Computed values

Formula & Space group & System & experimental value & Functional & Remark & V/N [A^3/atom] \\
\hline
La$_{2}$PdCuSb$_{2}$O$_{2}$ & P$\bar{4}$m2 & - & - & MACE-MPA-0 (machine-learned potential) & - & 20.6 \\
Cd$_{4}$ZnSe$_{3}$STe & C2 & Imm2 site ordering, fraction of unlike pairs = 40% & - & PBEsol & doubtful: it relaxed to a cell whose proportions differ from the given one's by over 8% & 27.3 \\
SiSn & I-4m2 & - & - & r2SCAN & - & 21.6 \\
IrF4 & Fdd2 & - & - & MACE-MPA-0 (machine-learned potential) & doubtful: it relaxed to a cell whose proportions differ from the given one's by over 8% & 14.2 \\
Hf$_{7}$AlN$_{2}$ & Fm$\bar{3}$m & - & - & BLYP & - & 18.4 \\
Al$_{3}$GaBP$_{5}$ & Cm & uniaxial strain ∥ [001]: +1% & - & PET-OMat-S+D3(BJ) (machine-learned potential) & - & 18.3 \\
rhombohedral Cr$_{2}$Se$_{3}$ & - & - & volume 19.49 Å³/atom (diffraction) & PBEsol & - & 19.3 \\
3R-TaSe$_{2}$ & R3m & - & TaSe2 (P63/mmc): volume 21.58 Å³/atom (diffraction) & rev-vdW-DF2 & - & 22.2 \\
TaGeW$_{2}$Si$_{2}$ & Amm2 & - & - & HSE06 & - & 15.0 \\
Sc$_{3}$TiSn$_{2}$N$_{2}$ & P3m1 & biaxially strained by -1.6% in the (0001) plane & - & SevenNet-l3i5 (machine-learned potential) & - & 16.3 \\
Fr3HCl2 & P-3m1 & - & - & PBEsol & - & 40.1 \\
CoPt$_{3}$GeSi$_{3}$ & Pm & biaxially strained by -0.8% in the (010) plane & - & r2SCAN & - & 14.4 \\
C$_{14}$N$_{2}$H$_{6}$SeS & P1 & - & - & HSE06+D3(BJ) & - & 11.4 \\
SeO$_{2}$ & Pmc2$_{1}$ & biaxially strained by +2% in the (010) plane & unstrained SeO2 (P42/mbc): volume 14.75 Å³/atom (286 K, diffraction) & CHGNet 0.3.0+D3(BJ) (machine-learned potential) & doubtful: it relaxed to a cell whose proportions differ from the given one's by over 8% & 13.9 \\
U2Ir2Sn & P4/mbm & - & - & PET-OMat-S (machine-learned potential) & - & 20.9 \\
HfNb$_{6}$P$_{4}$ & P$\bar{6}$m2 & - & - & MACE-MPA-0 (machine-learned potential) & - & 16.2 \\
MoIr2Co & Cmcm & -0.75% biaxial strain in the (001) plane & - & PET-OMAD-S (machine-learned potential) & - & 13.1 \\
FeCu$_{2}$ & Fmmm & biaxially strained by -0.75% in the (001) plane & - & PBEsol & not the ground state & 11.2 \\
Ge$_{5}$SSe$_{3}$Te & R3m & at a pressure of 2 GPa & - & PBEsol & - & 21.4 \\
K2Cd2STeSe & Cm & - & - & CHGNet 0.3.0 (machine-learned potential) & - & 33.5 \\
Sr$_{2}$Zr$_{2}$N$_{5}$ & P4/mmm & - & - & r²SCAN+rVV10 & - & 16.3 \\
WSiO4 & Pmmm & Pmm2 order with 50% unlike pairs & - & CHGNet 0.3.0 (machine-learned potential) & - & 10.2 \\
Mg$_{4}$Zn$_{2}$S$_{3}$Te$_{3}$ & P3m1 & at a pressure of 3 GPa & - & PBEsol & - & 24.7 \\
Ba$_{3}$CaSe$_{4}$ & P4/mmm & - & - & LDA & - & 32.2 \\
Na$_{2}$MnF$_{6}$ & P$\bar{3}$1m & FM state & - & r²SCANh & - & 12.2 \\
Bi & Pnma & at 4 GPa & Bi (R-3m) at ambient pressure: volume 34.99 Å³/atom (4 K, diffraction) & PET-OMAD-S (machine-learned potential) & - & 30.3 \\
Fe$_{2}$Ag$_{3}$Ge & P6$_{3}$/mmc & - & - & PBEsol & - & 16.1 \\
YScCO & R$\bar{3}$m & - & - & SevenNet-0 (machine-learned potential) & - & 15.6 \\
SnGe$_{2}$SiSe$_{8}$ & P$\bar{4}$ & biaxially strained by +1% in the (100) plane & - & HSE06 & - & 29.7 \\
SrSc$_{2}$S$_{3}$O & Cmc2$_{1}$ & - & - & PBEsol & - & 18.9 \\
Rb$_{3}$Cl$_{2}$Br & P$\bar{3}$m1 & - & - & PBEsol+D3 & - & 36.8 \\
Ge$_{2}$SiN$_{4}$ & I$\bar{4}$2d & uniaxial strain ∥ [001]: -1% & - & PET-OMAD-S (machine-learned potential) & - & 10.7 \\